DFT results

orthorhombic perovskite BTO; GGA-PBEsol; density: 6.106 g/cm³; mean distance to the nearest neighbour: 2.071 Å; lattice constant a: 3.954 Å; lattice constant b: 5.655 Å; lattice constant c: 5.672 Å; shortest distance from Ti to another atom: 1.873 Å; vs measured: a = 3.99, b = 5.669, c = 5.682 Å (diffraction, on the paper's own axes); BaTiO3 (P4mm): density 5.9 g/cm³
iron(II) selenide, nanosheet, +2% biaxial strain in its plane; PET-OMAD-S (machine-learned potential); energy relative to the unstrained cell: 7.299 meV/atom; mean in-plane stress, positive in tension: 1.700 N/m
NiIBr [R3m]; LDA; net magnetic moment: 0.65 μB/atom
MoN2O2Re [Pc], at 6 GPa; GGA-PBE; density of states within about 0.4 eV of the Fermi level: 0.305 states/eV per atom
KNbO6SrZr [P4/nmm], +2.25% biaxial strain in the (001) plane, other dimensions held; HSE06@PBE; calculated band gap: 2.96 eV
ordered Cd0.5Zn0.5MnS2 [Pm]; MACE-MPA-0 (machine-learned potential) (remark: not the ground state); formation energy: -0.64 eV/atom
Cs4PdNiSb4 [C2/m]; LAK (remark: doubtful: it includes the strain energy of another functional's geometry); formation energy: -0.50 eV/atom
ordered Sn0.5Si0.5O2 [Cmmm]; GGA-PBEsol; shear modulus (Hill average): 128.5 GPa; Young's modulus (Hill average): 327.5 GPa; Poisson's ratio (Hill average): 0.274; longitudinal speed of sound in a polycrystal: 8.392 km/s; transverse speed of sound in a polycrystal: 4.683 km/s
ordered Sn1.5Ge1.5N4 [Pm], -1% biaxial strain in the (001) plane; LDA (remark: doubtful); hole mass (harmonic mean over directions): 2.325 m_e
GeN4Si2 [P21/m], +2.4% uniaxial strain along [001], other dimensions held; GFN1-xTB (tight binding); calculated band gap: 3.25 eV
AlAs3Ga2 [Cm]; PET-OMat-S (machine-learned potential); volume: 23.7 Å³/atom
MgZnSi2O6 [C2/c]; SevenNet-l3i5 (machine-learned potential); formation energy: -2.52 eV/atom
carbon dioxide [P6222]; GGA-PBEsol; formation energy: -0.73 eV/atom
Al5CuNi4 [P-6m2]; LDA; formation energy: -0.43 eV/atom
tungsten trisulphide [P4/ncc]; LDA; calculated band gap: 0.68 eV
S4SnSr2 [Ama2], +1.2% biaxial strain in the (010) plane; GGA-PBEsol; calculated band gap: 2.39 eV